{"formula": "trigonal Cr1 In2 O6", "sg": "P-31m, No. 162", "xc": "GGA-PBEsol", "lowest optical phonon at the zone centre (negative if imaginary) [cm⁻¹]": -133.6}
{"formula": "rhombohedral Al1 In1 O3", "sg": "R32, No. 155", "case": "+2.25% uniaxial strain along [0001]", "xc": "GW (G₀W₀@PBE)", "computed band gap [eV]": 4.22}
{"formula": "orthorhombic Co1 O8 Sr4 Ta1", "sg": "Cmmm, No. 65", "xc": "PBE+U", "volume [Å³ per atom]": 13.8}
{"formula": "rhombohedral N5 Nb1 Ti4", "sg": "R-3m, No. 166", "xc": "GGA-PBEsol", "lattice constant a [Å]": 2.990, "lattice constant c [Å]": 36.98, "density [g/cm³]": 6.165, "mean distance to the nearest neighbour [Å]": 2.111}
{"formula": "hexagonal Ag1 Bi1 Eu1", "sg": "P6_3/mmc, No. 194", "case": "+3% biaxial strain in the (0001) plane", "xc": "PET-OMat-S (machine-learned potential)", "volume [Å³ per atom]": 29.8, "experimental value": "unstrained Ag1 Bi1 Eu1 (P63/mmc): volume 27.94 Å³/atom (diffraction)"}
{"formula": "Ni3Co4", "sg": "I4/mmm", "xc": "vdW-DF-C09", "net moment [μB per atom]": 1.18}
{"formula": "Sc2NiSe4", "sg": "Fd-3m", "xc": "PET-OMat-S (machine-learned potential)", "remark": "not the ground state", "volume [Å³ per atom]": 23.2}
{"formula": "SrRuO3", "sg": "I4/mcm", "xc": "GGA-PBEsol", "volume [Å³ per atom]": 11.9, "experimental value": "SrRuO3 (Pnma): volume 12.08 Å³/atom (diffraction)"}
{"formula": "tetragonal Al1 As2 Ga2 P1", "sg": "I-4m2, No. 119", "case": "-3.6% biaxial strain in the (100) plane, other dimensions held", "xc": "PBEsol+D3(BJ)", "hole mass (harmonic mean over directions) [m_e]": 0.216, "energy relative to the unstrained cell [meV/atom]": 35.55, "mean in-plane stress, positive in tension [GPa]": -7.875}
{"formula": "orthorhombic Cl4 Cu1 Fe1", "sg": "Cmmm, No. 65", "xc": "PET-OMat-S (machine-learned potential)", "energy of formation [eV per atom]": -0.81}
{"formula": "wurtzite indium(III) antimonide", "xc": "PET-OMAD-S+D3(BJ) (machine-learned potential)", "shear modulus (Hill average) [GPa]": 18.07, "Young's modulus (Hill average) [GPa]": 47.43, "elastic constant C11 [GPa]": 67.41, "elastic constant C12 [GPa]": 32.39, "elastic constant C13 [GPa]": 25.54, "elastic constant C33 [GPa]": 77.14, "experimental value": "InSb (F-43m): shear modulus 22.1 GPa (isotropic average of measured elastic constants); InSb (zincblende, F-43m): Young's modulus 61.9 GPa (isotropic polycrystal average)"}
{"formula": "monoclinic N2 O1 Si1 Ti1", "sg": "Cc, No. 9", "xc": "GGA-PBEsol", "remark": "doubtful", "hole mass (harmonic mean over directions) [m_e]": 2.115}